Simulation summary

Compound; Space group; System; Theory; Atomic volume [Å³/atom]; experiment
cubic K2AgGaF6; Fm-3m, #225; -; PET-OMat-S (machine-learned potential); 16.3; -
rhombohedral Sb; -; -1% biaxial strain in the (0001) plane; PBEsol; 29.5; unstrained Sb (R-3m): volume 29.99 Å³/atom (78 K, diffraction)
trigonal In2AuSb3; P-3m1, #164; -; r²SCAN+SOC; 26.7; -
orthorhombic HfZr2TiN4; Cmme, #67; -; PET-MAD-S 1.6 (machine-learned potential); 11.4; -
trigonal Sn2GePb5; P3m1, #156; -; r²SCAN+rVV10; 37.0; -
Hf2Ti2CN3; Pmm2; +3% biaxial strain in the (010) plane; PET-OMAD-S (machine-learned potential); 11.1; -
monoclinic La2TaAsO8; Cm, #8; -; PBE; 13.2; -
InP; P63/mmc; -; PBE; 21.6; InP (F-43m): volume 25.27 Å³/atom (diffraction)
GaIn2Sb3; Cmcm; -; PBEsol; 30.8; -
monoclinic MnBiS2Cl; C2/m, #12; -; SevenNet-0 (machine-learned potential); 22.9; MnBiS2Cl (Pnma): volume 22.68 Å³/atom (diffraction)
InN; F-43m; -0.8% biaxial strain in the (001) plane; GFN1-xTB (tight binding); 17.3; unstrained InN (P63mc): volume 15.39 Å³/atom (diffraction)
orthorhombic Pb2ZrTiO6; Amm2, #38; -; PBE+U; 14.0; -
Ga6N3P2As; P3m1; -; r2SCAN; 16.0; -
tetragonal CrN; I4/mmm, #139; at 5 GPa; MACE-MPA-0 (machine-learned potential); 8.4; CrN (Fm-3m) at ambient pressure: volume 8.92 Å³/atom (diffraction)
monoclinic Ga6P3AsSb2; Pm, #6; -; PBEsol; 23.2; -
anti-NiAs-type NbN; -; -0.5% biaxial strain in the (0001) plane; PBE; 10.7; unstrained NbN (P63/mmc): volume 10.55 Å³/atom (diffraction)